Simulation summary

formula & symmetry & functional & formation energy [eV/atom] & observed \\
\hline
Sc2GaSn3 & I4_1/amd, tetragonal & r2SCAN & -0.5 & - \\
AgUF6 & P4_2/mcm, tetragonal & r2SCAN+U & -3.1 & - \\
nordenskiöldine (CaSn(BO3)2) & - & HSE06 & -2.5 & - \\
L12 YPt3 & - & PBEsol & -1.0 & formation enthalpy = -347.6 kJ/mol (direct synthesis calorimetry) \\